Benchmark for NdAl3(BO3)4 (R32)

### Density
| source | value | notes |
|---|---|---|
| hybrid DFT (HSE06) | 4.16 g/cm³ | calculated |
| DFT (PBE) | 4.04 g/cm³ | calculated |
| r²SCANh | 4.18 g/cm³ | calculated |
| DFT (r2SCAN) | 4.16 g/cm³ | calculated |
| experiment | 4.15 g/cm³ | huntite, from lattice constants |

### Lattice constant c
| source | value | notes |
|---|---|---|
| DFT (PBEsol) | 7.278 Å | calculated |
| experiment | 7.307 Å | huntite type, single crystal |

### Highest zone-center phonon (calculated without LO-TO splitting)
| source | value | notes |
|---|---|---|
| DFT (r2SCAN) | 1367 cm⁻¹ | calculated |
| r²SCANh | 1384 cm⁻¹ | calculated |
| experiment | 1367 cm⁻¹ | powder, IR absorption in KBr |

### Lattice constant a
| source | value | notes |
|---|---|---|
| DFT (PBEsol) | 9.344 Å | calculated |
| experiment | 9.342 Å | huntite |
| experiment | 9.341 Å | huntite type, single crystal |